DFT results

Na2Au2Ba2TeSe3 [P1]
functional: DSH
calculated band gap: 3.33 eV

krypton [P63/mmc]
functional: HSE06+D3
V/N: 55.8 A^3/atom

CsIr3Rb2S6 [Cm]
functional: DFT-PBEsol
average ε∞: 9.201
zero-frequency electronic refractive index (directional average): 3.033

alpha-silver gallium oxide
functional: DFT-HSE06
V/N: 12.1 A^3/atom
observed: AgGaO2 (Pna21): volume 13.59 Å³/atom (293 K, diffraction)

CuNdP2 [I-4m2]
functional: DFT-r2SCAN
density of states within about 0.2 eV of the Fermi energy: 0.602 states/eV per atom
average band velocity magnitude at EF: 2.093 10⁵ m/s
spin polarisation of the electronic states near the Fermi level: 70.08 %
largest single-site spin moment (m_max): 2.807 μ_B

CdO6Pb2Zn3 [C2]
functional: DFT-PBEsol
V/N: 13.1 A^3/atom

yttrium orthoaluminate [Imma], ε_[100] = -2%, uniaxial
functional: DFT-HSE06
calculated direct gap Eg,dir: 6.017 eV

SeSiY2 [P4/mmm]
functional: TM
density of states within about 0.2 eV of the Fermi energy: 0.209 states/eV per atom
average band velocity magnitude at EF: 5.500 10⁵ m/s

AgMgRbTe2 [I-4m2], ε_[001] = -1%, uniaxial
functional: DFT (LDA)
E(ε) − E(0): 0.357 meV atom⁻¹
uniaxial normal stress (compression negative): -0.369 GPa

BaAu2PbTe4 [I222]
functional: WC
remark: doubtful: it relaxed to a cell whose proportions differ from the given one's by over 8%
V/N: 32.4 A^3/atom

BBr2MgO3TlZn [R3]
functional: DFT-HSE06
calculated direct gap Eg,dir: 5.133 eV

PbSeTeZn [Cc], in the CdZnSeTe lattice
functional: PET-OMAD-S (machine-learned potential)
minimum optical phonon frequency ω_min at the Γ point (imaginary modes negative): 19.10 cm⁻¹

CuNiTaW [Pmmm]
functional: DFT-HSE06
remark: without LO-TO splitting
ω_max(Γ): 234 cm⁻¹

Mg4S4TeZn [Imm2]
functional: DFT-PBEsol
minimum optical phonon frequency ω_min at the Γ point (imaginary modes negative): 40.62 cm⁻¹
average ε∞: 4.913
zero-frequency electronic refractive index (directional average): 2.216

CuMg3Ni2 [P-3m1]
functional: DFT-PBEsol
V/N: 14.1 A^3/atom

lanthanum yttrium oxide [P21/m]
functional: DFT-HSE06
calculated direct gap Eg,dir: 4.314 eV

MgS3Zn2 [Imm2]
functional: HISS
calculated band gap: 4.25 eV

AuIn3P4 [I-42m]
functional: DFT-PBEsol
remark: doubtful: the cell is unstable against strain in DFT
elastic constant C11: 64.31 GPa
elastic constant C12: 80.26 GPa
elastic constant C13: 64.67 GPa
elastic constant C33: 95.27 GPa
elastic constant C44: 23.06 GPa

SSb3Sc4 [Cmmm]
functional: DFT (LDA)
remark: without LO-TO splitting
ω_max(Γ): 272 cm⁻¹

ZrGeO4 [I-4m2]
functional: PBEsol on HSE06 bands + spin-orbit coupling
one-third of the trace of the electron mobility tensor at room temperature: 87.85 cm²/Vs
electron mobility (⊥ c, 300 K): 105.7 cm²/Vs
electron mobility along the c axis at room temperature: 52.07 cm²/Vs

C3Y4 [I-43d]
functional: DFT-PBEsol
formation energy: -0.30 eV atom⁻¹

AgCaH6Rh [F-43m]
functional: optB88-vdW
V/N: 9.7 A^3/atom

titanium arsenide [P-6m2], -1% equibiaxial strain in (0001)
functional: DFT-r2SCAN
density of states within about 0.2 eV of the Fermi energy: 0.309 states/eV per atom
average band velocity magnitude at EF: 3.697 10⁵ m/s
spin polarisation of the electronic states near the Fermi level: 13.67 %
largest single-site spin moment (m_max): 0.687 μ_B
E(ε) − E(0): 1.940 meV atom⁻¹
average in-plane stress (tensile positive): -1.857 GPa

Ta2CSi [Pmn21]
functional: HSEsol+SOC
V/N: 13.7 A^3/atom